## hexagonal copper(II) sulfide
MS2 results
remark: without LO-TO splitting
highest-frequency Γ mode without LO–TO splitting: 458 1/cm
observed: CuS (hexagonal, P63/mmc): highest zone-centre phonon 474 cm⁻¹ (film, Raman spectroscopy)

## rock-salt lithium fluoride
HSE06 results
elastic stiffness c33: 123 GPa
elastic stiffness c44: 66.2 GPa
elastic stiffness c66: 66.2 GPa
observed: C44 62.8 GPa (single crystal, 300 K, adiabatic)

## Ag2NbS8P2 [Pnma]
r2SCAN results
energy required to separate the solid into free neutral atoms: 3.75 eV per atom

## Nb2K3AsSe11 [Cc]
AM05 results
volume per atom: 29 Å3/atom
observed: volume 27.76 Å³/atom (diffraction)

## dreyerite (bismuth vanadate)
HSE06, corrected for spin-orbit coupling results
calculated min. direct gap: 3.58 eV

## CuHgSe2O6 [P21/c]
r2SCAN+U results
remark: in its own antiferromagnetic order
net magnetization: 0.0 μB per atom

## AlOCl (aluminum oxychloride) [Pmmn]
vdW-DF3-opt2 results
cell parameter a: 3.156 Å
b-axis length: 3.632 Å
lattice constant c: 7.766 Å
observed: a = 3.61, b = 3.62, c = 7.67 Å (diffraction, on the paper's own axes)

## CuSiO3·H2O dioptase
HSE06+D3 results
calculated min. direct gap: 4.37 eV
observed: band gap 3.8 eV (rhombohedral dioptase, hexahydrate, powder, 300 K, UV-VIS reflectance)

## hauerite (manganese disulfide) [Pa-3]
HSE06 results
calculated min. direct gap: 2.52 eV

## V5Si3 [I4/mcm]
r2SCAN results
V spin moment: 0.00 μ_B

## YCd4O10B3 [Cm], on the r2SCAN structure
G0W0@r2SCAN results
calculated min. direct gap: 4.50 eV

## orthorhombic antimony trisulfide
PBEsol results
remark: of the electrons alone, at long wavelengths
real part of the refractive index: 3.86
optical anisotropy Δn: 0.916
observed: refractive index 4.49 (stibnite, at 589.3 nm, lower of two directional values), size of the birefringence 0.22 (stibnite, single crystal, at 656 nm, difference of two measured principal indices)

## cubic lanthanum dihydride
AM05 results
volume per atom: 15 Å3/atom
observed: volume 15.00 Å³/atom (diffraction)

## β-nickel monoaluminide
PBE results
volume per atom: 12 Å3/atom
observed: volume 11.96 Å³/atom (diffraction)

## B2 AlSc
revTPSS results
formation energy from the elements: -0.5 eV per atom

## CsCl-type thallium bromide [Pm-3m]
r2SCAN+rVV10 results
highest zone-center phonon frequency with LO-TO splitting: 114 1/cm
wavenumber of the LO mode at the zone centre: 114 1/cm
observed: zone-centre LO phonon 101 cm⁻¹ (infrared reflectivity oscillator fit)

## KSb [P21/c]
r2SCAN+rVV10 results
energy required to separate the solid into free neutral atoms: 2.43 eV per atom

## rock-salt europium sulfide [Fm-3m]
rVV10 results
formation energy from the elements: -2.3 eV per atom
observed: formation enthalpy -443.5 kJ/mol, or -2.298 eV/atom (rock-salt, 298 K)

## TiCu2Rb2S4 [P42/mcm]
PBE results
cell parameter a: 5.640 Å
lattice constant c: 13.439 Å
observed: a = 5.605, c = 13.154 Å (153 K, diffraction)

## Rb3Ti3O(PO4)3(P2O7) [Pca21]
BLYP results
formation energy from the elements: -2.6 eV per atom

## Al3Ni2Ce [P6/mmm]
AM05 results
cell parameter a: 5.232 Å
lattice constant c: 4.003 Å
observed: a = 5.28, c = 4.04 Å (CaCu5 type superstructure)

## B2 NiGa [Pm-3m]
r2SCAN results
formation energy from the elements: -0.4 eV per atom
observed: formation enthalpy -91 kJ/mol (B2)

## Cr3C2 [Pnma]
MS2 results
cell parameter a: 5.537 Å
b-axis length: 2.795 Å
lattice constant c: 11.400 Å
observed: a = 5.53 Å (oP20, on the paper's own axes)

## PbFeO4B [Pnma]
HSEsol results
volume per atom: 12 Å3/atom
observed: volume 12.39 Å³/atom (293 K, diffraction)